As measured, BaMn2Ge2 (I4/mmm) has an ordered moment of 3.6 μB (for Mn, 2 K, neutron diffraction). HSE06 gives the barium manganese germanide BaMn₂Ge₂ (#139) a density of electronic states g(E) within roughly 0.2 eV on either side of the Fermi level of 0.315 states/eV per atom, a spin polarization near EF of 42.89 % and a largest local spin magnetic moment μ_spin of 3.946 μ_B. vdW-DF3-opt1 gives the intermetallic Ni₂AuCu₈ (001) surface (#12) (slab thickness = 5.5 Å) a density of electronic states g(E) within roughly 0.2 eV on either side of the Fermi level of 0.530 states/eV per atom. HSE06 predicts that intermetallic BaScSn (#129) has a density of electronic states g(E) within roughly 0.2 eV on either side of the Fermi level of 0.884 states/eV per atom. GGA-PBEsol predicts that the intermetallic CaCuAl (100) surface (#62) (slab thickness = 3.5 Å) (remark: doubtful) has a density of electronic states g(E) within roughly 0.2 eV on either side of the Fermi level of 0.614 states/eV per atom. r2SCAN+rVV10 gives the (0001) surface of Cu3In2 (P-3m1) (21.5 Å film) (remark: doubtful) a density of electronic states g(E) within roughly 0.2 eV on either side of the Fermi level of 0.304 states/eV per atom. r²SCAN predicts that a film with its surfaces parallel to the (110) planes of intermetallic Ta₃Cr (~9 Å thick, outermost Cr replaced by Mo) has a density of electronic states g(E) within roughly 0.2 eV on either side of the Fermi level of 0.922 states/eV per atom. GGA-PBEsol predicts that the (110) surface of Zr2ZnIn (Pmmm) (9.9 Å film) has a density of electronic states g(E) within roughly 0.2 eV on either side of the Fermi level of 0.955 states/eV per atom. HISS gives the intermetallic Ag₈In₃ (110) surface (#12) (slab thickness = 3.7 Å) a density of electronic states g(E) within roughly 0.2 eV on either side of the Fermi level of 0.364 states/eV per atom. r2SCAN-L gives a two-dimensional crystal of scandium hafnium telluride ScHf₃Te₈ (#12) (1L) a density of electronic states g(E) within roughly 0.2 eV on either side of the Fermi level of 0.211 states/eV per atom. r²SCAN gives the intermetallic Ti₃Co₂Al₃ (10-10) surface (#189) (slab thickness = 17.4 Å) a density of electronic states g(E) within roughly 0.2 eV on either side of the Fermi level of 0.659 states/eV per atom. r²SCAN gives SmCo2Si2 (I4/mmm) a density of electronic states g(E) within roughly 0.2 eV on either side of the Fermi level of 1.174 states/eV per atom, a spin polarization near EF of 63.74 % and a largest local spin magnetic moment μ_spin of 5.492 μ_B. r²SCAN predicts that a film with its surfaces parallel to the (111) planes of lanthanum indium nitride La₆In₂N (~12 Å thick, indexed on the ordered crystal's axes, outermost In replaced by Tl) has a density of electronic states g(E) within roughly 0.2 eV on either side of the Fermi level of 1.077 states/eV per atom.